Calculated properties

compound; space group; case; method; remark; result; experimental value
monoclinic Pd₄Au; C2/m, #12; -; DFT-LDA; -; volume 14.7 Å³/atom; -
RbK2LaBr6; R3; -; DFT (PBEsol); -; bulk modulus 12 GPa; -
hexagonal BaTe; P6₃/mmc, #194; -; DFT-LDA; -; volume 40.4 Å³/atom; BaTe (Fm-3m): volume = 42.62 Å³/atom (diffraction)
hexagonal NbAuAl; P6̄m2, #187; with the lattice vectors of HfAuAl; HSE06 hybrid DFT; without LO-TO splitting; top optical phonon 314 cm-1; -